First-principles data

LiAlTe2 in R3m / PET-OMat-S (machine-learned potential) / bulk modulus 26 GPa
AgCuAl₂ in Pmm2 / EAM (force field) (remark: doubtful: it relaxed to a cell whose proportions differ from the given one's by over 8%) / bulk modulus 112 GPa
BaSnHf2O6 in P4/mmm / PBEsol / bulk modulus 177 GPa
TaSiC₂ in R3m / PET-OMAD-S (machine-learned potential) / bulk modulus 205 GPa
Ir2Co3AgAl6 in P-3m1 / PET-OMat-S (machine-learned potential) / bulk modulus 167 GPa
PbBi₂TiO₆ in R3 / MACE-MPA-0+D3(BJ) (machine-learned potential) / bulk modulus 78 GPa
In₃GaAl₃P₇ in R3m / MACE-MPA-0 (machine-learned potential) / bulk modulus 80 GPa
zinc-blende ScN in F-43m / PBE / bulk modulus 141 GPa; vs experimental value: ScN (Fm-3m): bulk modulus 221 GPa (powder, synchrotron XRD in a diamond anvil cell to 53.9 GPa)
SnSi3 in P-4m2 / GFN1-xTB (tight binding) / bulk modulus 80 GPa
InP in P6₃mc, constrained to the InAs lattice / PET-OMAD-S+D3(BJ) (machine-learned potential) / bulk modulus 42 GPa; vs experimental value: unstrained InP (F-43m): bulk modulus 71 GPa (from measured elastic constants)
LiInS2 in P3m1 / PET-MAD-S 1.6 (machine-learned potential) / bulk modulus 37 GPa
Li₂PbIn in P4/mmm / PET-OMAD-S (machine-learned potential) / bulk modulus 33 GPa
cubic CrN / PBEsol (remark: not the ground state) / bulk modulus 209 GPa; vs experimental value: bulk modulus 257 GPa (powder, 300 K, synchrotron X-ray diffraction in a large-volume press)
BiTaBr₈ in P2/m / optB88-vdW / bulk modulus 20 GPa
LiBiO₃ in R-3c / LDA / bulk modulus 117 GPa
AsScSeTe₂ in R3m / LDA / bulk modulus 51 GPa